Computed values

According to HSE12s, the (100) surface of Ni2ZrGe2 in I4/mmm (7.6 Å film) has an average DOS within approximately ±0.2 eV of the Fermi level of 0.611 states/eV per atom. According to AM05, a neutral Pt-on-Fe antisite defect (Pt_Fe) (next to 12 Fe and 2 Pt) in PtFe8 in I4/mmm (27-atom simulation cell) has an average DOS within approximately ±0.4 eV of the Fermi level of 0.835 states/eV per atom, a spin polarization around the Fermi energy of -22.17 %, a total spin magnetic moment of the cell of 62.56 μ_B and a maximum site-projected spin moment of 2.713 μ_B. According to PET-OMat-S (machine-learned potential), a (10-10)-oriented surface of SnPdLa in P-62m (film thickness 19.7 Å) has a surface formation energy of 0.9 J/m^2. According to r²SCAN, a neutral Pd vacancy in TiPtPd in Pnma (24-atom cell) has an average outward displacement of the defect's nearest neighbors of -0.045 Å and a largest atomic shift in the host crystal of 0.119 Å. According to PBEsol+SOC, Nb substituting for Sn (Nb_Sn) in calcium orthostannate in Pbam (1 of 4 replaced) (remark: doubtful: the moment doesn't fit the electron count, so bands are partly filled on this k-mesh) has a total spin magnetic moment of the cell of 0.789 μ_B, a maximum site-projected spin moment of 0.521 μ_B and a largest single-atom μ_orb (magnitude) of 0.039 μ_B. At the PBEsol level, a neutral missing C atom (v_C) in TaTi2C2N in P-3m1 (24-site supercell, all Δμ = 0 relative to the elemental phases) shows an E_form of 0.9 eV. According to LDA, a neutral Ca vacancy (14-fold site) in Ca5InGa2 in Fmmm (32-atom cell) has an average DOS within approximately ±0.4 eV of the Fermi level of 0.841 states/eV per atom. According to HSE06, In2SrBaP2 in Imma has an E_f of -0.8 eV atom⁻¹. According to PBEsol, a (11-20)-oriented surface of RuSrGe3 in P63/mmc (film thickness 12.3 Å) has an average DOS within approximately ±0.4 eV of the Fermi level of 0.504 states/eV per atom. According to PBEsol+DMFT, VInMgO4 in Imma has a max. long-lived d moment (PM state) of 1.964 μ_B and a largest instantaneous d-shell magnetic moment of 2.148 μ_B. According to PBEsol+U, LiFeW2O8 in C2/c (remark: not the ground state) has a maximum site-projected spin moment of 4.144 μ_B. As measured, it has an ordered moment of 4.2 μB (monoclinic wolframite-type double tungstate, for Fe, 5 K, neutron powder diffraction). At the HISS level, melilite-type Nd2Be2SiO7 shows a maximum site-projected spin moment of 2.886 μ_B. At the PET-MAD-S 1.6 (machine-learned potential) level, a (101)-oriented surface of In4AuTi5 in P4/mmm (film thickness 11.7 Å) shows a surface formation energy of 1.6 J/m^2. According to r²SCAN, Ni substituting for Co (Ni_Co) (site 2 of 2) in Co3RuSi8 in Fmmm (1 of 6 replaced) has a unit-cell parameter a of 7.585 Å, a b of 7.619 Å, a c-axis length of 10.92 Å, an average distance from the dopant site to its 8 nearest neighbors of 2.345 Å and a relative change in mean atomic volume of 0.307 %. According to TM, Ge substituting for P (Ge_P) in NaCsPH in P3m1 (with 25% germanium) has a total spin magnetic moment of the cell of 1 μ_B and a maximum site-projected spin moment of 0.282 μ_B. At the SevenNet-l3i5 (machine-learned potential) level, a (001)-oriented surface of NiNbB2 in Pnma (film thickness 8.1 Å) shows a surface formation energy of 2.6 J/m^2. According to WC, NbMgCa4O6 in C2/m (remark: doubtful: it includes the strain energy of another functional's geometry) has an energy of mixing ΔE_mix (reference states: Mg5NbO6 and Ca5NbO6, both in space group C2/m) of 24.56 meV/atom. According to r²SCAN, In substituting for Mg (site 2 of 2) in SrMg2Pt in R3m (6.25% In) has an average DOS within approximately ±0.4 eV of the Fermi level of 0.532 states/eV per atom. According to PBEsol, VTaO5 in P-1 has an energy of mixing ΔE_mix (reference states: Ta2O5 and V2O5, both in space group C2/c) of 22.60 meV/atom. At the PBEsol level, a (11-20)-oriented surface of FeBaO6I in P312 (film thickness 7.9 Å) (remark: not the ground state) shows a surface formation energy of 0.4 J/m^2. At the PBEsol level, a neutral missing Pd atom (v_Pd) in GaPd2Y2 in P4/mbm (30-atom simulation cell) shows an average DOS within approximately ±0.4 eV of the Fermi level of 0.623 states/eV per atom. According to r2SCAN0, Nb substituting for In (Nb_In) in wolframite indium tantalate (1 of 4 replaced) has a theoretical widest band gap in the vicinity of the Fermi level of 3.572 eV, a theoretical occupied-unoccupied gap of 2.579 eV, a total spin magnetic moment of the cell of 2 μ_B and a maximum site-projected spin moment of 1.520 μ_B. At the HSE06 level, a (11-20)-oriented surface of Al5Ga in P-6m2 (film thickness 8.5 Å) shows a theoretical electronic band gap of 0.0 eV. At the r2SCAN+D3(BJ) level, Sc2Sb2Se3S3 in Pm shows a hole effective mass mh* harmonically averaged over directions of 0.592 m_e and an energy of mixing ΔE_mix (reference states: ScSbSe3 and ScSbS3, both in space group P21/m) of 9.827 meV/atom.